Simulation summary

| crystal | space group | functional | bulk modulus [GPa] | experiment |
|---|---|---|---|---|
| SnSc | Cmcm | r2SCAN | 76 | - |
| CaNiFeO₉P₂ | Pnma | r2SCAN+U | 101 | - |
| monoclinic zirconium(IV) oxide | P2₁/c | r2SCAN | 189 | bulk modulus 187 GPa (single crystal, average of single-crystal elastic constants from Brillouin scattering) |
| BiNa₂KTe₃ | P2₁3 | r2SCAN+rVV10 | 18 | - |
| CoGa₅B₆O₁₈ | P321 | r2SCAN | 219 | - |
| HfAu₂MgO₄ | Pbcm | r2SCAN | 137 | - |
| Ti2SnO6 | Imma | r2SCAN+U | 187 | - |
| BiBaRbF₆ | P6̄ | r2SCAN+U | 67 | - |